First-principles data

MACE-MPA-0 (machine-learned potential) run on CoPtCu (P4/nmm, #129) finished: B0 = 189 GPa
r2SCAN+SOC run on WMo8 (I4/mmm, #139) finished: mean density of states in a window of roughly ±0.2 eV centred on EF = 0.539 states/eV per atom
HISS+SOC run on ordered Mo0.75W0.25O3 (P1, #1), +3% biaxial strain in the (001) plane, other dimensions held finished: theoretical bandgap = 3.55 eV
PBE0 run on Ba2SrIn2As4 (C2/m) finished: theoretical bandgap = 1.42 eV
DFT-r2SCAN run on Ag2ZnSiO4 (Pc, #7), +0.5% uniaxial strain along [001] (remark: without LO-TO splitting) finished: ω_max(Γ) = 929 cm⁻¹
DFT-PBEsol run on ZrInGa2 (I-4m2, #119) finished: average volume per atom = 18.5 Å^3/atom
SevenNet-0 (machine-learned potential) run on Sc2InF7 (Cmmm, #65) finished: average volume per atom = 15.0 Å^3/atom
SG4 run on NbPt (Pmma), +1.6% uniaxial strain along [001] finished: mean density of states in a window of roughly ±0.2 eV centred on EF = 0.850 states/eV per atom, mean Fermi speed = 4.012 10⁵ m/s, strain-induced change in total energy = 4.108 meV atom⁻¹, tension-positive uniaxial stress = 5.359 GPa
DD-r2SCANH run on ordered Ti0.5Zr0.5O2 (Pmc21, #26), on the lattice of TiGeO4 finished: theoretical direct gap Eg,dir = 5.548 eV; vs experiment: unstrained Ti0.5Zr0.5O2 (alloy, Pbcn): band gap 3.65 eV (diffuse reflectance at room temperature)
DFT-PBEsol run on PbMgBiH (P4/nmm, #129), on the lattice of BaMgBiH finished: mean density of states in a window of roughly ±0.2 eV centred on EF = 0.113 states/eV per atom
DFT-PBEsol run on PtCd5 (P-6m2, #187) (remark: doubtful) finished: λ = 0.578
DFT (LDA) run on SrMg2H6 (P-31m, #162), -0.75% biaxial strain in the (11-20) plane finished: average volume per atom = 12.2 Å^3/atom
r2SCAN+rVV10 run on VRhGa (I4mm, #107) finished: product of resistivity and electron mean free path in the ab plane = 13.67 10⁻¹⁶ Ω m², ρ × λ parallel to the c axis = 7.833 10⁻¹⁶ Ω m²
DFT-PBEsol run on ReAg8 (I4/mmm, #139) finished: lowest zone-center optical phonon frequency (negative if imaginary) = 89.02 cm⁻¹
DFT-PBEsol run on Na2RaSiS4 (I-42m, #121) finished: average volume per atom = 24.7 Å^3/atom
optB88-vdW run on CuInSnS4 (I-4) finished: ΔHf = -0.58 eV atom⁻¹